First-principles data

Crystal; Space group; System; Theory; Computed bandgap [eV]; experiment
epsilon-gallium(II) telluride; -; two-dimensional structure, 3 layers; HSE; 1.2; GaTe (C2/m): band gap = 1.67 eV (nanostructure, 4 layers, room-temperature photoluminescence peak)
monoclinic zirconium oxide; -; (010) face, 10.5 Å film; LDA; 2.2; bulk ZrO2 (monoclinic, P21/c): band gap = 5.83 eV (direct)
Mg3P2 (trimagnesium diphosphide); P-3m1; (11-20) face, 8.3 Å film; GGA-PBEsol; 0.9; bulk Mg3P2 (Ia-3): band gap = 1.6 eV (approximate value)
Bi2InSbTe6; Pm; two-dimensional structure, 2 layers; r²SCAN+D3(BJ); 0.5; -
Na2ClBr; R-3m; -; HSE03; 5.2; -
α-cristobalite silicon dioxide; P41212; (100) face, 7.4 Å film; LDA; 5.5; bulk SiO2 (quartz, P3121): band gap = 9.0 eV (approximate)
Al (aluminium); -; thin (0001)-oriented layer, about 12 Å thick, with Ge for the outermost Al; GGA-PBE; 0.0; -
Sc3Y2AlN6; C2; -; HSE; 1.5; -
LaAuO2; R-3m; (11-20) face, 5.8 Å film; PBEsol+D3; 2.1; -
In4Se3 (tetraindium triselenide); Pnnm; -; LDA; 0.0; band gap = 0.65 eV
MgO (magnesia); -; (110) face, 13.4 Å film; LAK; 2.6; bulk MgO (rock-salt, Fm-3m): band gap = 7.8 eV (approximate)
VAsBr; P3m1; -; MS2; 0.0; -